PBEsol predicts that Cu7InO4 (space group C2/m) has a volume of 13.9 Å^3/atom.
PBEsol gives tetragonal barium titanium oxide (space group P4mm) a volume of 12.8 Å^3/atom. As measured, it has a volume of 12.81 Å³/atom (298 K, diffraction).
rev-vdW-DF2 predicts that As3PPb6 (space group R-3m) (under biaxial strain of +1% in the (0001) plane) has a volume of 34.7 Å^3/atom.
PBEsol predicts that Sc3InAl2N6 (space group P3m1) (at 6 GPa) has a volume of 10.2 Å^3/atom.
SevenNet-l3i5 (machine-learned potential) predicts that TaNbN2 (space group Imm2) has a volume of 11.0 Å^3/atom.
PET-OMat-S+D3(BJ) (machine-learned potential) gives Mo2Se3Te (space group P3m1) (under biaxial strain of -1.5% in the (0001) plane) a volume of 20.3 Å^3/atom.
r2SCAN predicts that LiScS2 (space group R-3m) (-1% biaxial strain in the (0001) plane) has a volume of 17.7 Å^3/atom.
SevenNet-0 (machine-learned potential) gives Ag2Br6Se (space group Fm-3m) a volume of 29.2 Å^3/atom.
PBEsol gives CdZr (space group P4/nmm) a volume of 21.1 Å^3/atom.
PET-OMat-S (machine-learned potential) predicts that Hf2NiSi8Ti (space group Pm) (under biaxial strain of +3% in the (001) plane) has a volume of 15.8 Å^3/atom.
MACE-MPA-0 (machine-learned potential) gives scandium orthoniobate (ScNbO4) (space group Pmn21) a volume of 12.1 Å^3/atom.
PBE+U gives F7NiRbZr (space group Cmcm) a volume of 15.1 Å^3/atom.
MACE-MPA-0 (machine-learned potential) gives BaPdNiAs2 (space group I-4m2) a volume of 21.6 Å^3/atom.
MACE-MPA-0+D3(BJ) (machine-learned potential) predicts that Mo3S5Se3W (space group P3m1) (under biaxial strain of +0.8% in the (0001) plane) has a volume of 18.8 Å^3/atom.
PBEsol predicts that C5NbTa4 (space group C2/m) has a volume of 11.0 Å^3/atom.
PET-OMat-S (machine-learned potential) gives CsCl-type RbI (space group Pm-3m) a volume of 45.4 Å^3/atom. Measurements on RbI (Fm-3m) find a volume of 49.47 Å³/atom (diffraction).